DFT results

r2SCAN meta-GGA predicts that Pt6PdNi2 [P-31m] has a V/N of 14.5 Å^3/atom.
r²SCAN+rVV10 predicts that In2Na2SiSe6(110) [Cc] has a γ_surf of 0.39 J/m^2.
HSE06 hybrid DFT gives Li3Cu3P2Se8 [I-43m] a calculated band-gap energy of 0.17 eV.
r²SCAN+rVV10 gives ZnLu2Se4 [Pnma] a ρ_calc of 6.79 g/cm^3, an energy above the convex hull of competing phases of 25 meV atom⁻¹ and a cohesive energy of the solid of 4.80 eV/atom.
r2SCAN meta-GGA predicts that Au2Ru2V3(001) [I4/mmm] has a work function Φ of 4.34 eV.
r2SCAN meta-GGA gives Zr9C6As4 [C2/m] a V/N of 15.8 Å^3/atom.
r²SCAN+D4 gives AgTe [Pmmn] a V/N of 25.9 Å^3/atom. Experimentally, AgTe (Pnma) has a volume of 25.74 Å³/atom (diffraction).
r²SCAN+rVV10 predicts that SnCuAgTe3(101) [P21/m] (remark: perhaps lowered by a distortion) has a γ_surf of 0.42 J/m^2.
r2SCAN meta-GGA predicts that CuNi2B2 [P-3m1] has a net spin moment of 0.00 μB/atom.
HSE06 hybrid DFT gives Ba2ZnSe3 [Pnma] a calculated E_g (direct) of 2.62 eV.
r2SCAN meta-GGA predicts that Ti5Cd4N4 [P-3m1] has a bulk modulus B of 132 GPa.
r2SCAN meta-GGA gives HgW5Ta2Ti [P4/nmm] a heat of formation of -0.08 eV/atom.
r²SCAN+rVV10 predicts that La7SbO12 [R-3] has an elastic shear modulus of 40 GPa and an elastic modulus of 108 GPa.
r2SCAN meta-GGA gives In2AgTh5 [I4/mcm] a ρ_calc of 10.50 g/cm^3, an energy above the convex hull of competing phases of 86 meV atom⁻¹, a cohesive energy of the solid of 4.83 eV/atom and a total DOS at the Fermi energy of 1.18 per eV per atom.
HSE06 hybrid DFT predicts that CsOH [Cmc21] has a calculated band-gap energy of 5.42 eV.
r2SCAN meta-GGA predicts that V2U2CuAgO12 [P21/c] has a calculated band-gap energy of 1.31 eV.
r2SCAN meta-GGA gives RaBaGaTaO6 [F-43m] a bulk modulus B of 168 GPa.
r2SCAN meta-GGA predicts that TlMg7RhSn15O40 [Pm] has a heat of formation of -1.96 eV/atom.
r²SCAN+rVV10 predicts that ordered In0.9375Ga0.0625S(100) [Pm] (remark: perhaps lowered by a distortion) has a γ_surf of 0.62 J/m^2.
r²SCAN+rVV10 predicts that Ga2Hf3Ge2SiTe [I-4m2] has a V/N of 18.4 Å^3/atom.
r2SCAN meta-GGA gives Ni2GeTe [P3m1] a heat of formation of -0.23 eV/atom.
r2SCAN meta-GGA predicts that CaBa2SeO6(210) [Fm-3m] has a γ_surf of 1.13 J/m^2.
r2SCAN meta-GGA predicts that Al2Ir3Ru2ZrHf2LiSi [P3m1] has an energy above the convex hull of competing phases of 43 meV atom⁻¹.
r²SCAN+rVV10 gives Hg2CdTe3 [Cc] a bulk modulus B of 43 GPa.